Computed values

At the HSE06 level, C$_7$H$_{16}$N$_2$O$_4$ (P2$_1$) shows a computed least direct gap of 6.40 eV and a computed band gap with spin-orbit coupling of 6.40 eV. According to r2SCAN, pyrite-type manganese diselenide (Pa$\bar{3}$) has a largest spin moment within a sphere of 4.34 μB and a best other order less best altermagnet of -2.7 meV per magnetic atom. Experiment gives it an ordered moment of 5 μB (pyrite, for Mn). According to r2SCAN, NbPd$_5$Al (P4/mmm) has a reflectance (450 nm) of 62 %, a reflectance (550 nm) of 65 %, a reflectance (633 nm) of 58 % and a reflectance (650 nm) of 58 %. According to r2SCAN, ScTa$_2$(P$_2$O$_7$)$_3$ (P2$_1$/c) has a mean Bader basin volume (Sc) of 8.3 Å³, a mean Bader basin volume (Ta) of 9.6 Å³, a mean Bader basin volume (P) of 2.8 Å³ and a mean Bader basin volume (O) of 16.7 Å³. At the HSE06 level, Al1 K2 P2 Rb1 (Ibam) shows a computed band gap of 1.4 eV. At the r2SCAN level, Ca$_2$AuZn$_3$Ge$_4$ (P$\bar{4}$m2) shows a states at the Fermi level per eV per atom of its element (Ca 3d) of 0.22, a states at the Fermi level per eV per atom of its element (Au 5d) of 0.13, a states at the Fermi level per eV per atom of its element (Zn 3d) of 0.014, a states at the Fermi level per eV per atom of its element (Ge 4s) of 0.044 and a states at the Fermi level per eV per atom of its element (Ge 4p) of 0.38. According to r2SCAN+U, AgFe$_2$Mo$_3$O$_{12}$ (P$\bar{1}$) has a bulk over shear modulus of 1.99, a longitudinal sound speed of 4.34 km/s, a transverse sound speed of 2.38 km/s, a mean sound speed of 2.66 km/s, a Debye temperature of 326 K and a minimum lattice thermal conductivity of 0.86 W/(m K). At the r2SCAN level, Zr2V3Ge4 (P21/c) shows a mean Bader basin volume (Zr) of 14.5 Å³, a mean Bader basin volume (V) of 11.4 Å³ and a mean Bader basin volume (Ge) of 19.9 Å³. According to r2SCAN, CuMnIO$_6$ (P4$_2$nm) has a distance to the next valence band of its spin of 0.40 eV. According to r2SCAN+rVV10, Ge$_3$Te$_2$Se (P$\bar{3}$m1) has an electron density of states mass of 0.62 m_e, an effective density of conduction states at 300 K of 1.2e+19 per cm³, a distance to the next conduction band of 0.00 eV, a hole mass of 0.025 m_e, a hole density of states mass of 0.088 m_e and an effective density of valence states at 300 K of 6.5e+17 per cm³. According to r2SCAN+rVV10, TlTiSbO$_4$ (P2$_1$/m) has a distance to the next valence band of 0.00 eV. At the r2SCAN level, MgZn3Al3 (P63/m) shows an interband ε2 (0.5 eV) of 251, an interband ε2 (0.75 eV) of 132, an interband ε2 (1 eV) of 82, an interband ε2 (1.25 eV) of 61, an interband ε2 (1.5 eV) of 46 and an interband ε2 (2 eV) of 23. According to r2SCAN, Tl2Zn2Si8O19 (C2) has a volume of 14 Å³/atom. According to r2SCAN+U, Tl2Mn2O7 (Fd-3m) has a site moments (Mn) of 2.70 μB. Experiment gives it an ordered moment of 2.91 μB (for Mn, neutron diffraction). At the r2SCAN level, YMg3 (Pm-3m) shows a wavelength (dip in reflectance) of 460 nm and a reflectance (dip in reflectance) of 42 %. At the r2SCAN+rVV10 level, CsNaVSe$_3$ (Cmcm) shows a computed least direct gap of 1.08 eV.